{"formula": "ordered ErTe0.5Se0.5", "sg": "R-3m", "xc": "r²SCAN+rVV10", "remark": "4f levels left out", "theoretical bandgap [eV]": 0.00}
{"formula": "SrLi2GeS4", "sg": "I-42m", "experiment": "band gap = 3.75 eV (tetragonal)", "xc": "HSE06", "theoretical bandgap [eV]": 3.24}
{"formula": "V2Ca2O7", "sg": "P-1", "experiment": "band gap = 2.67 eV (powder, UV-visible absorption edge)", "xc": "GW (G₀W₀@r²SCAN)", "theoretical bandgap [eV]": 5.17}
{"formula": "PbLi2F6", "sg": "P-31m", "xc": "PBE0", "theoretical bandgap [eV]": 6.34}
{"formula": "OsTh3Te2", "sg": "C2/m", "xc": "HSE06", "theoretical bandgap [eV]": 0.00}
{"formula": "Ge2MoO6", "sg": "C2/c", "xc": "r²SCAN+U+rVV10", "theoretical bandgap [eV]": 1.46}
{"formula": "CdIn2SnP4", "sg": "I-42m", "xc": "HSE06", "theoretical bandgap [eV]": 1.30}
{"formula": "ZnGeAsP", "sg": "I212121", "xc": "G0W0 with spin-orbit coupling", "theoretical bandgap [eV]": 1.68}
{"formula": "InCdPS", "sg": "Pmn21", "xc": "G0W0 with spin-orbit coupling", "theoretical bandgap [eV]": 1.58}
{"formula": "AgLiO", "sg": "I4/mmm", "xc": "DD-RSH-CAM with spin-orbit coupling", "theoretical bandgap [eV]": 3.13}
{"formula": "ThTe2O6", "sg": "P21/c", "xc": "HSE06", "theoretical bandgap [eV]": 5.03}
{"formula": "scheelite-type HfGeO4", "xc": "G0W0 with spin-orbit coupling", "theoretical bandgap [eV]": 6.88}
{"formula": "Ti3O3N2", "sg": "Cmcm", "xc": "evGW0", "theoretical bandgap [eV]": 3.05}
{"formula": "Bi4O4Se3", "sg": "Amm2", "xc": "HSE06+D3", "theoretical bandgap [eV]": 1.35}
{"formula": "HfTeO5", "sg": "C2/c", "xc": "HSE06", "theoretical bandgap [eV]": 3.90}
{"formula": "anticotunnite Na2S", "xc": "HSE06", "theoretical bandgap [eV]": 3.14}
{"formula": "SnBa3N", "sg": "P21/c", "xc": "r²SCANh", "theoretical bandgap [eV]": 0.50}
{"formula": "CsIOF4", "sg": "Pnma", "xc": "DD-r²SCANH with spin-orbit coupling", "theoretical bandgap [eV]": 9.15}
{"formula": "In2Zn3S6", "sg": "P3m1", "experiment": "band gap = 2.8 eV (optical absorption)", "xc": "r²SCAN+rVV10", "theoretical bandgap [eV]": 0.32}
{"formula": "BiMgK", "sg": "P4/nmm", "experiment": "band gap = 0.02 eV (single crystal, 5.2 K, scanning tunnelling spectroscopy)", "xc": "HSE06", "theoretical bandgap [eV]": 1.05}
{"formula": "tetragonal NbO5P", "xc": "G0W0 with spin-orbit coupling", "theoretical bandgap [eV]": 5.71}
{"formula": "CaCr3P4O14", "sg": "P21/c", "xc": "r²SCAN+U", "theoretical bandgap [eV]": 2.03}
{"formula": "Na3TeF", "sg": "Pm-3m", "xc": "HSE06", "theoretical bandgap [eV]": 3.28}
{"formula": "W2Mg4O9", "sg": "C2/c", "xc": "r²SCAN+U", "theoretical bandgap [eV]": 1.56}